How well do first-principles methods describe LuCo2 (Fd-3m)?

Volume: calculated: DFT (LDA) 13.19 Å³/atom | lab: 15.06 Å³/atom (diffraction)
Band gap: calculated: DFT (LDA) 0.00 eV | lab: 0 eV (a metal, no gap)